## PbO (#225)
MACE-MPA-0 (machine-learned potential) results
volume: 18.3 Å³ per atom
lab value: PbO (P4/nmm): volume = 19.84 Å³/atom (diffraction)

## Co2Ni6Si3Ge (P3m1), at 15 GPa
DFT-PBEsol results
volume: 10.1 Å³ per atom

## HfTiGe2O8 (#21)
DFT-PBEsol results
volume: 11.7 Å³ per atom

## K2Mg2PSb (#156)
PET-MAD-S 1.6 (machine-learned potential) results
volume: 34.8 Å³ per atom

## TaWS2Se2 (#156)
PBE+D3(BJ) results
volume: 19.3 Å³ per atom

## NiSi (#59), at 4 GPa
DFT-PBE results
volume: 11.4 Å³ per atom
lab value: NiSi (Pnma) at ambient pressure: volume = 12.15 Å³/atom (diffraction)

## W2Mo2Se7Te (#6)
PBE+D3(BJ) results
volume: 20.4 Å³ per atom

## ReSn2S6 (#164)
rVV10 results
volume: 21.8 Å³ per atom

## BaPbZr2O6 (P4/mmm)
DFT-r2SCAN results
volume: 14.6 Å³ per atom

## HfZr (#65), at 3 GPa
PET-OMAD-S (machine-learned potential) results
volume: 21.0 Å³ per atom

## CuPt-ordered Ga2AsSb (R3m), at 6 GPa
DFT-PBE results
volume: 24.6 Å³ per atom

## ZrPt3Se8 (#12), +1.5% uniaxial strain along [001]
PBE+D3(BJ) results
volume: 21.4 Å³ per atom

## ZrNbC2 (#123)
DFT-PBE results
volume: 12.1 Å³ per atom

## Ta3Te4 (P63/m)
DFT-PBE results
volume: 26.2 Å³ per atom

## MgY4ScOs2 (#166)
DFT-PBE results
volume: 22.4 Å³ per atom

## Ga3AlN4 (#38), +2% uniaxial strain along [010]
GFN1-xTB (tight binding) results
volume: 12.9 Å³ per atom

## TiNiCu2Al8 (P422)
DFT-PBEsol results
volume: 15.1 Å³ per atom

## KF (#225), +1% uniaxial strain along [001]
PBE+D3(BJ) results
volume: 19.2 Å³ per atom
lab value: unstrained KF (Fm-3m): volume = 19.11 Å³/atom (diffraction)

## half-Heusler LaPtBi (#216)
DFT-PBE results
volume: 28.2 Å³ per atom

## HfNb2TiO8 (Cmm2), -3% uniaxial strain along [001]
MACE-MPA-0 (machine-learned potential) results
volume: 12.0 Å³ per atom

## Pb2ZrSnO6 (#87)
DFT-PBEsol results
volume: 13.7 Å³ per atom

## In2AsAlN4 (#6)
DFT-PBE results
volume: 14.6 Å³ per atom

## EuNi4C (#191)
PBE+U results
volume: 12.8 Å³ per atom

## B2 NiMn (Pm-3m)
DFT-r2SCAN results
volume: 12.6 Å³ per atom
lab value: volume = 13.23 Å³/atom (diffraction)

## In3Te2S (#164)
MACE-MPA-0 (machine-learned potential) results
volume: 28.3 Å³ per atom

## Li4CuAsF3 (P6/mmm), at 4.5 GPa
MACE-MPA-0 (machine-learned potential) results
volume: 12.8 Å³ per atom

## In2SbI (#186), -1% biaxial strain in the (0001) plane
PET-OMat-S+D3(BJ) (machine-learned potential) results
volume: 39.4 Å³ per atom

## RhCo3 (#187), at 20 GPa
DFT-PBEsol results
volume: 10.6 Å³ per atom

## In2PAs (#115)
PET-OMat-S (machine-learned potential) results
volume: 28.0 Å³ per atom

## Nb2SiC (#123), +2% biaxial strain in the (001) plane
MACE-MPA-0 (machine-learned potential) results
volume: 14.4 Å³ per atom

## Ga2Al3P3As2 (#44)
DFT-PBE results
volume: 21.9 Å³ per atom

## Hf2VC3 (#12)
DFT-PBEsol results
volume: 11.1 Å³ per atom